Calculations on wurtzite indium mononitride (space group P6_3mc) with PBEsol0 yield a calculated minimum direct band gap of 1.323 eV. Measurements on it find a band gap of 0.7 eV (photoluminescence).
Calculations on ordered Sc0.75In0.25N (space group P4/mmm) with SevenNet-0 (machine-learned potential) yield an atomic volume of 11.8 Å³ per atom.